First-principles data

HfSSe, I substituting for S in a sheet, 14.3% I by DFT (PBEsol) → calculated largest E_g near the Fermi energy 0.739 eV, calculated ε(lowest unoccupied) − ε(highest occupied) 0.000 eV
GeSi5N8 [R-3m], neutral Si vacancy (6-fold site), 28-atom cell by HSE03 → calculated largest E_g near the Fermi energy 0.335 eV, calculated ε(lowest unoccupied) − ε(highest occupied) 0.000 eV, net spin magnetisation per cell 4 Bohr magnetons, maximum local spin moment 0.486 Bohr magnetons
AlGaO3 [R32], neutral H interstitial, 40-atom cell by revPBE → calculated largest E_g near the Fermi energy 4.035 eV, calculated ε(lowest unoccupied) − ε(highest occupied) 0.000 eV; vs measured: AlGaO3 (alloy, R-3c): band gap = 6.45 eV (film, XPS energy-loss onset)
2H-AlN, biaxially strained by +1% in the (0001) plane by HSE06@PBE → calculated largest E_g near the Fermi energy 5.368 eV, calculated ε(lowest unoccupied) − ε(highest occupied) 5.368 eV; vs measured: unstrained AlN (adamantine, P63mc): band gap = 6.2 eV (300 K)